[DFT-PBEsol] LaAgSb2 [P4/nmm]: atomic volume = 25.5 Å³/atom
[MS2] rock-salt BaSe [Fm-3m], +0.75% biaxial strain in the (001) plane: atomic volume = 36.8 Å³/atom [experimental value: unstrained BaSe (Fm-3m): volume = 35.94 Å³/atom (diffraction)]
[DFT-PBEsol] CsK2Sb [Fm-3m], at 4.5 GPa: atomic volume = 32.0 Å³/atom
[DFT-PBEsol] CaZnC2O6 [R-3]: atomic volume = 10.7 Å³/atom
[MACE-MPA-0 (machine-learned potential)] WMoGe2Si2 [P4mm]: atomic volume = 14.4 Å³/atom
[DFT-PBEsol] Ta2MoN3 [P-6m2]: atomic volume = 10.4 Å³/atom
[DFT-r2SCAN] InBN2 [P-4m2], -2% biaxial strain in the (001) plane: atomic volume = 9.8 Å³/atom
[PET-MAD-S 1.6 (machine-learned potential)] Al2PAs [P-4m2]: atomic volume = 21.7 Å³/atom
[PET-OMAD-S (machine-learned potential)] delta-Pd2Al3 [P-3m1]: atomic volume = 15.8 Å³/atom
[DFT-PBEsol] ZrTi2C3 [I4/mmm]: atomic volume = 10.9 Å³/atom
[DFT (LDA)] Ir2GeSi [Fm-3m]: atomic volume = 13.5 Å³/atom
[DFT-PBEsol] MoCu2Al [F-43m]: atomic volume = 13.2 Å³/atom
[DFT-r2SCAN] Li3Ga2 [R-3m]: atomic volume = 14.9 Å³/atom [experimental value: volume = 15.30 Å³/atom (diffraction)]
[DFT-PBEsol] Nb3W [Fm-3m]: atomic volume = 16.9 Å³/atom
[PET-OMAD-S (machine-learned potential)] TcSi [P213]: atomic volume = 13.2 Å³/atom
[EAM (force field)] body-centered cubic tungsten: atomic volume = 15.8 Å³/atom [experimental value: volume = 15.85 Å³/atom (298 K, diffraction)]
[PET-OMAD-S (machine-learned potential)] B1 lead telluride: atomic volume = 33.4 Å³/atom [experimental value: volume = 33.36 Å³/atom (120 K, diffraction)]
[DFT-r2SCAN] fcc calcium, ε_biax = -1% in the (111) plane: atomic volume = 42.5 Å³/atom [experimental value: unstrained Ca (Fm-3m): volume = 43.63 Å³/atom (299 K, diffraction)]
[PET-OMAD-S (machine-learned potential)] BaMg2Sb2 [C2/m]: atomic volume = 31.6 Å³/atom [experimental value: BaMg2Sb2 (P-3m1): volume = 31.92 Å³/atom (diffraction)]
[CHGNet 0.3.0+D3(BJ) (machine-learned potential)] calcium magnesium nitride [P-3m1]: atomic volume = 12.9 Å³/atom
[DFT-PBEsol] LiAg3Br4 [Pm-3m]: atomic volume = 22.5 Å³/atom
[DFT (LDA)] NiCuSn [P3m1]: atomic volume = 14.8 Å³/atom
[SevenNet-0 (machine-learned potential)] B2 SrCd: atomic volume = 34.0 Å³/atom [experimental value: volume = 32.07 Å³/atom (diffraction)]
[DFT-PBE] CuAl [P3m1]: atomic volume = 14.1 Å³/atom [experimental value: CuAl (C2/m): volume = 14.03 Å³/atom (diffraction)]
[DFT-PBEsol] Ta3NbC4 [Pm-3m]: atomic volume = 11.0 Å³/atom
[RPBE] B2AsSb [R3m]: atomic volume = 16.5 Å³/atom
[rigid-ion Morse (force field)] Sr3MgO4 [Pm-3m]: atomic volume = 15.6 Å³/atom
[PBE+D3(BJ)] fluorite CdF2 [Fm-3m]: atomic volume = 13.5 Å³/atom [experimental value: volume = 13.03 Å³/atom (diffraction)]
[PET-OMAD-S (machine-learned potential)] SrMg2As2 [P-3m1]: atomic volume = 24.6 Å³/atom
[SevenNet-0 (machine-learned potential)] NaAlSi [P4/nmm]: atomic volume = 21.3 Å³/atom [experimental value: volume = 21.03 Å³/atom (diffraction)]
[DFT-PBE] hcp magnesium, ε_biax = -1.5% in the (0001) plane: atomic volume = 22.8 Å³/atom [experimental value: unstrained Mg (P63/mmc): volume = 23.79 Å³/atom (diffraction)]
[DFT-PBE] zincblende mercury telluride: atomic volume = 36.7 Å³/atom [experimental value: volume = 33.70 Å³/atom (diffraction)]